Calculated properties

When orthorhombic intermetallic TaCr5 (Cmmm) (on the lattice of VCr5) is calculated with DFT-r2SCAN, the electronic DOS in a window of about ±0.2 eV centered on the Fermi energy is 0.537 states/eV per atom.
When tetragonal sodium aluminum selenide (NaAlSe2) (I4/mcm) is calculated with PBEsol+D3(BJ) (remark: doubtful: it includes the strain energy of another functional's geometry), the formation energy from the elements is -1.0 eV/atom.
When orthorhombic In4AlN3Sb2 (Imm2) is calculated with MACE-MPA-0 (machine-learned potential), the formation energy from the elements is 0.0 eV/atom.
We ran DFT-HSE06 on rhombohedral ordered In0.25Al0.75Sb0.5As0.5 (R3m) (-2.25% biaxial strain in the (0001) plane) and found that its atomic volume is 26 Å³/atom.
We ran DFT-PBEsol on TiAg2Al5 (I4/mmm) and found that its formation energy from the elements is -0.2 eV/atom.
We ran DFT (LDA) on orthorhombic Ga4NAs3 (Pmm2) and found that its electronic DOS in a window of about ±0.2 eV centered on the Fermi energy is 0.030 states/eV per atom.
When tetragonal intermetallic Zr2Nb5 (I4/mmm) is calculated with DFT-r2SCAN, the electronic DOS in a window of about ±0.2 eV centered on the Fermi energy is 1.418 states/eV per atom.
When orthorhombic intermetallic NiCu5 (Cmmm) (at 5 GPa) is calculated with DFT-r2SCAN, the electronic DOS in a window of about ±0.2 eV centered on the Fermi energy is 0.355 states/eV per atom, the isotropic shear modulus μ (Hill approximation) is 68.81 GPa, the Young's modulus (Voigt–Reuss–Hill average) is 185.1 GPa, the polycrystalline Poisson's ratio ν (Hill average) is 0.345, the longitudinal wave velocity of the polycrystalline aggregate is 5.521 km s⁻¹ and the transverse sound velocity v_t of the polycrystalline aggregate is 2.687 km s⁻¹.
When tetragonal intermetallic HfMn2Ni9 (P4/mmm) (+1.5% uniaxial strain along [100], other dimensions held) is calculated with DFT-HSE06, the net spin moment is 1.0 μB per atom.
When orthorhombic intermetallic CrFeIr2 (Pmmm) (+3% biaxial strain in the (001) plane) is calculated with PBEsol+DMFT, the largest long-lived d-shell local moment in the paramagnetic state is 1.699 Bohr magnetons, the maximum equal-time d-shell moment is 2.354 Bohr magnetons and the mass enhancement m*/m is 2.700.
When tetragonal intermetallic BaMgCu (P4/nmm) (-1% biaxial strain in the (001) plane) is calculated with DFT-r2SCAN, the atomic volume is 30 Å³/atom.
We ran SevenNet-l3i5 (machine-learned potential) on monoclinic potassium sodium ytterbium sulfide (K2NaYb3S6) (C2/m) and found that its formation energy from the elements is -1.3 eV/atom.
When Y5ScSb6 (C2/m) (-1.5% biaxial strain in the (001) plane) is calculated with DFT-r2SCAN, the unit-cell parameter a is 7.431 Å, the cell length b is 12.87 Å, the unit cell dimension c is 7.627 Å, the density is 5.875 g cm⁻³, the average nearest-neighbor distance is 3.024 Å and the min. Sc–1NN distance is 2.992 Å.
We ran AM05 on cubic barium molybdenum selenide (BaMoSe3) (Pm-3m) and found that its formation energy from the elements is -0.8 eV/atom.
We ran WC on VRh (Cmmm) (-3% biaxial strain in the (001) plane) and found that its calculated VBM–CBM gap is 0.0 eV.
When AgMnS2 (R3m) is calculated with DFT-PBEsol, the density is 5.862 g cm⁻³, the average nearest-neighbor distance is 2.318 Å, the unit-cell parameter a is 3.284 Å, the unit cell dimension c is 20.65 Å and the mean radius of the first coordination shell around the sulfur site is 2.422 Å.
When orthorhombic tantalum molybdenum oxide (Ta2MoO8) (Cmm2) (+2.25% shear strain between [010] and [001]) is calculated with DFT-PBEsol, the shearing stress is 1.176 GPa.
When MgSc5Mn3Ni3 (Imm2) is calculated with PET-OMat-S (machine-learned potential), the atomic volume is 17 Å³/atom.
When cubic cesium lithium rhodium fluoride (Cs2LiRhF6) (Fm-3m) (on the lattice of Rb2LiRhF6) is calculated with rSCAN, the calculated smallest direct gap is 2.396 eV.
Measurements on unstrained As4S3 (Pnma) find a volume of 26.08 Å³/atom (diffraction). We ran rev-vdW-DF2 on dimorphite (As4S3) (+0.5% biaxial strain in the (001) plane) and found that its atomic volume is 26 Å³/atom.
When rhombohedral lanthanum copper sulfide (LaCuS3) (R-3c) is calculated with DFT-PBEsol, the atomic volume is 19 Å³/atom.
We ran DFT-PBEsol on tetragonal SrSnO3 (I4/mcm) (at 3 GPa) and found that its optical absorption threshold at 10 per micron is 3.647 eV, its reflectance at 589 nm is 13.93 %, its 589 nm refractive index is 2.191, its extinction coefficient k at 589 nm is 0.000, its 193 nm refractive index is 2.578 and its extinction coefficient k at 193 nm is 0.687.
We ran DFT-PBEsol on orthorhombic LuVPO (Pmma) (on the lattice of LuVAsO) (remark: doubtful: the gap is so narrow that the bands may be crossed or inverted) and found that its calculated VBM–CBM gap is 0.1 eV.
We ran MS-PBEl on rhombohedral lithium molybdenum oxide (Li6MoO6) (R-3) and found that its hole effective mass m_h* harmonically averaged over directions is 2.448 m₀.
We ran DFT-r2SCAN on hexagonal intermetallic Zr6MnSn2 (P-62m) (at 2 GPa) and found that its unit-cell parameter a is 7.957 Å, its unit cell dimension c is 3.468 Å, its density is 7.334 g cm⁻³, its average nearest-neighbor distance is 2.821 Å, its min. Zr–1NN distance is 2.590 Å and its longest Zr–X distance (X = first-shell neighbor) is 3.468 Å.
When Zr2Mo2C3N (R-3m) is calculated with DFT-r2SCAN, the density is 7.623 g cm⁻³, the average nearest-neighbor distance is 2.229 Å, the unit-cell parameter a is 3.195 Å, the unit cell dimension c is 31.37 Å and the average nearest-neighbor distance at the 6-coordinate Mo site is 2.209 Å.
When tetragonal intermetallic V4MnRu (P4/mmm) is calculated with MACE-MPA-0 (machine-learned potential), the isotropic shear modulus μ (Hill approximation) is 107.6 GPa, the Young's modulus (Voigt–Reuss–Hill average) is 282.6 GPa, the elastic modulus C11 is 416.0 GPa, the elastic modulus C12 is 160.2 GPa, the elastic modulus C13 is 175.9 GPa and the elastic modulus C33 is 413.0 GPa.
We ran DFT-PBEsol on tetragonal manganese beryllium zinc sulfide (MnBeZn2S4) (I-42m) and found that its formation energy from the elements is -0.8 eV/atom.
We ran DFT-HSE06 on trigonal ordered Ba0.5Ca0.5AgAs (P-3m1) (+0.75% uniaxial strain along [11-20]) and found that its average strain perpendicular to the loading direction is -0.209 %.
When tetragonal intermetallic Ti4Ag3AuZn8 (I4/mmm) is calculated with MACE-MPA-0 (machine-learned potential), the atomic volume is 16 Å³/atom.
When monoclinic intermetallic Ni3AuZn (C2/c) is calculated with PET-OMat-S (machine-learned potential), the formation energy from the elements is -0.1 eV/atom.
We ran DFT-HSE06 on α-MnMoO4-type CrVO4 (C2/m) (at 3 GPa) and found that its net spin moment is 0.5 μB per atom.